According to HSE06, cristobalite-type BAsO4 [I-4] has a calculated band gap of 6.83 eV. According to HSE06, Na₂BaGeO₄ [#121] has a calculated band gap of 5.29 eV. At the r2SCAN level, Cr₄GaAlC₂ [#187] shows a calculated band gap of 0.00 eV. At the HSE06 level, calcium metagermanate wollastonite [#2] shows a calculated band gap of 5.37 eV. According to HSE06, Rb₂CuVS₄ [#70] has a calculated band gap of 2.32 eV. According to r2SCAN+U, Ca₃CoFe₁₂Ti₁₆O₄₈ [#1] has a calculated band gap of 1.52 eV. At the DD-r2SCANH with spin-orbit coupling level, Ba₄In₂Te₂Se₅ [#127] shows a calculated band gap of 2.90 eV. At the HSE06 level, Ba2Cr3As2O2 [I4/mmm] shows a calculated band gap of 0.00 eV. According to HSE06, Mg3CdS4 [P-43m] has a calculated band gap of 3.83 eV. At the HSE06 level, Li4GaF7 [P-1] shows a calculated band gap of 8.85 eV. In experiments on Ca3Ti2O7 (Cmc21), the band gap is 3.94 eV (single crystal, 300 K, optical absorption). At the HSE06 level, Ca₃Ti₂O₇ [#139] shows a calculated band gap of 3.41 eV. According to r2SCANh, Zn₂Ta₂O₇ [#12] has a calculated band gap of 4.88 eV. According to HSE06, Zn₂Sn₃O₈ [#186] has a calculated band gap of 3.29 eV. At the r2SCAN level, Cs₂Pd₂Au [#166] shows a calculated band gap of 0.00 eV. At the HSE06 level, TlCu₃Se₃ [#148] shows a calculated band gap of 0.00 eV. At the HSE06 level, AgCd₂InS₄ [#8] shows a calculated band gap of 1.26 eV. According to r2SCAN, Nb32ON40 [Cm] (no spin) has a calculated band gap of 0.00 eV. According to r2SCAN, YHf₄N₆ [#63] has a calculated band gap of 0.00 eV. At the HSE06 level, Ba4Zr3TiO12 [P4/mmm] shows a calculated band gap of 3.37 eV. At the r2SCAN+rVV10 level, Cd₄Se₃S [#215] shows a calculated band gap of 1.11 eV. According to r2SCAN, Ba₂CuZn [#38] has a calculated band gap of 0.00 eV. According to r2SCAN+rVV10, MgHg₄Se₅ [#119] has a calculated band gap of 0.00 eV. At the HSE06 level, SrCaZn₂As₃ [#12] shows a calculated band gap of 0.83 eV. According to HSE06, TlAgS [#62] has a calculated band gap of 1.10 eV. According to r2SCAN, TlLaTe₄ [#125] has a calculated band gap of 0.61 eV. According to r2SCAN+rVV10, LaZrSbO₆ [#149] has a calculated band gap of 3.95 eV. As measured, Cu2O (Pn-3m) has a band gap of 2.17 eV. According to DD-r2SCANH with spin-orbit coupling, Cu2O [Pn-3m] has a calculated band gap of 1.69 eV. At the r2SCAN+D4 level, B₁₆PoSe₁₅ [#8] shows a calculated band gap of 2.08 eV. At the HSE06 level, TbBiO₂Cl₂ [#129] (remark: 4f levels left out) shows a calculated band gap of 3.90 eV. According to HSE06, zircon-type lutetium arsenate has a calculated band gap of 5.98 eV. According to r2SCANh, PbCu₂Te₃ [#44] has a calculated band gap of 0.00 eV. As measured, SrSnO3 (Pnma) has an optical gap of 4.06 eV (perovskite). At the DD-r2SCANH with spin-orbit coupling level, perovskite strontium stannate [#62] shows a calculated band gap of 4.81 eV.